Computed values

PbZn$_{31}$Te$_{32}$ in P$\bar{4}$3m by HSE06 => calculated fundamental gap including spin–orbit effects 1.54 eV
Ga$_{27}$As$_{25}$N$_2$ in P1 by HSE06 => calculated fundamental gap including spin–orbit effects 0.76 eV
W$_9$TeO$_{30}$ in P2$_1$ by HSE06 => calculated fundamental gap including spin–orbit effects 2.69 eV, density ρ 6.91 g/cm^3, formation energy with respect to competing phases 14 meV atom⁻¹
Ti$_8$Ge$_{16}$O$_{47}$Se in P1 by HSE06 => calculated fundamental gap including spin–orbit effects 3.45 eV, formation energy with respect to competing phases 43 meV atom⁻¹
Mg$_7$OsMo$_{16}$O$_{56}$ in P1 by HSE06 => calculated fundamental gap including spin–orbit effects 1.47 eV, density ρ 3.57 g/cm^3, formation energy with respect to competing phases 20 meV atom⁻¹
Cu$_8$OsSi$_3$Se$_{12}$ in P1 by r2SCANh => calculated fundamental gap including spin–orbit effects 0.83 eV, density ρ 5.78 g/cm^3, formation energy with respect to competing phases 72 meV atom⁻¹
Zn$_{15}$Ti$_{16}$SnO$_{48}$ in R3 by r2SCANh => calculated fundamental gap including spin–orbit effects 1.74 eV, density ρ 5.26 g/cm^3, formation energy with respect to competing phases 35 meV atom⁻¹
Ba24In16P31Cl in P1 by r2SCAN => calculated fundamental gap including spin–orbit effects 1.40 eV
CuIn$_8$Al$_7$O$_{24}$ in P$\bar{6}$m2 by r2SCANh => calculated fundamental gap including spin–orbit effects 1.42 eV, density ρ 5.96 g/cm^3, formation energy with respect to competing phases 50 meV atom⁻¹
PbGa8Ti7O28 in P1 by HSE06 => calculated fundamental gap including spin–orbit effects 4.16 eV, density ρ 4.83 g/cm^3, formation energy with respect to competing phases 74 meV atom⁻¹
Ca$_{36}$IrN$_{11}$Te$_{18}$ in P321 by HSEsol => calculated fundamental gap including spin–orbit effects 2.17 eV, density ρ 4.19 g/cm^3, formation energy with respect to competing phases 21 meV atom⁻¹
Hf$_7$Pt$_8$Sn$_4$Sb$_4$ in I$\bar{4}$m2 by HSE06 => calculated fundamental gap including spin–orbit effects 1.19 eV
TlLu$_7$Ge$_4$O$_{20}$ in Pc by HSE06 => calculated fundamental gap including spin–orbit effects 3.79 eV
K$_8$Sr$_9$Sn$_7$HCl$_{38}$F in P1 by HSE06 => calculated fundamental gap including spin–orbit effects 3.85 eV
triclinic Ag16BiAl7B8Se32 in P1 by r2SCANh => calculated fundamental gap including spin–orbit effects 1.58 eV, density ρ 5.58 g/cm^3, formation energy with respect to competing phases 48 meV atom⁻¹
Mg$_2$ZnTe$_3$O$_{12}$ in P2/c by HSE06 => calculated fundamental gap including spin–orbit effects 3.48 eV, density ρ 5.75 g/cm^3, formation energy with respect to competing phases 2 meV atom⁻¹
Dy$_8$Si$_8$O$_{27}$ in P2/m by HSE06 (remark: 4f levels left out) => calculated fundamental gap including spin–orbit effects 5.33 eV
Li$_3$MgBeAl$_7$Sb$_4$Te$_8$ in P1 by HSE06 => calculated fundamental gap including spin–orbit effects 1.75 eV
Cu16TcB15S32 in P-4 by HSEsol => calculated fundamental gap including spin–orbit effects 1.73 eV, density ρ 4.25 g/cm^3, formation energy with respect to competing phases 27 meV atom⁻¹
triclinic Sr16Ti6IrNbO32 in P1 by r2SCANh => calculated fundamental gap including spin–orbit effects 1.66 eV, density ρ 5.40 g/cm^3, formation energy with respect to competing phases -3 meV atom⁻¹
NiNb3F18 in P321 by HSE06 => calculated fundamental gap including spin–orbit effects 3.28 eV
Li$_4$Ta$_3$NbO$_{12}$ in R3 by HSE06 => calculated fundamental gap including spin–orbit effects 5.13 eV [measured: LiNb0.25Ta0.75O3 (alloy, R3c): band gap 4.18 eV (diffuse reflectance)]
LaNb$_3$O$_9$ in C2/m by HSE06 => calculated fundamental gap including spin–orbit effects 3.24 eV [measured: LaNb3O9 (perovskite): band gap 3.22 eV]
Al$_{31}$Bi$_2$Sb$_{15}$As$_{16}$ in P1 by HSEsol => calculated fundamental gap including spin–orbit effects 0.75 eV, density ρ 4.30 g/cm^3, formation energy with respect to competing phases 51 meV atom⁻¹
Ga7BN8 in Cm by HSE06 => calculated fundamental gap including spin–orbit effects 3.41 eV, density ρ 5.99 g/cm^3, formation energy with respect to competing phases 141 meV atom⁻¹
Zn16Sn15TeO48 in R3 by r2SCANh => calculated fundamental gap including spin–orbit effects 2.06 eV, density ρ 6.87 g/cm^3, formation energy with respect to competing phases 51 meV atom⁻¹
Ca7Ta16TeO48 in I-42m by r2SCANh => calculated fundamental gap including spin–orbit effects 1.80 eV, density ρ 7.26 g/cm^3, formation energy with respect to competing phases 99 meV atom⁻¹
KZn8GaAl10S24 in P1 by HSE06 => calculated fundamental gap including spin–orbit effects 4.10 eV, formation energy with respect to competing phases 30 meV atom⁻¹
Cs$_{16}$Ag$_7$Bi$_8$GaCl$_{48}$ in Fm$\bar{3}$m by HSEsol => calculated fundamental gap including spin–orbit effects 1.78 eV, density ρ 4.25 g/cm^3, formation energy with respect to competing phases 21 meV atom⁻¹
Li$_{25}$Zr$_{12}$CN$_{23}$ in P1 by HSE06 => calculated fundamental gap including spin–orbit effects 2.45 eV
Tl$_{31}$In(P$_2$O$_7$)$_8$ in P3 by HSE06 => calculated fundamental gap including spin–orbit effects 2.66 eV
TlLa$_{11}$Nb$_4$O$_{28}$ in P1 by HSE06 => calculated fundamental gap including spin–orbit effects 4.40 eV, density ρ 6.45 g/cm^3, formation energy with respect to competing phases 6 meV atom⁻¹